Simulation summary

| Formula | Space group | Case | expt. | Method | Volume [Å³/atom] |
|---|---|---|---|---|---|
| simple cubic Bi | - | - | Bi (R-3m): volume 34.99 Å³/atom (4 K, diffraction) | PBE+D4 | 34.2 |
| MgGePBi | R3m | - | - | revPBE | 27.6 |
| SrLaGaO4 | I4mm | -1% biaxial strain in the (100) plane | - | PET-MAD-S 1.6 (machine-learned potential) | 13.1 |
| TiAgGe | I4/mmm, tetragonal | - | - | DFT (PBEsol) | 16.3 |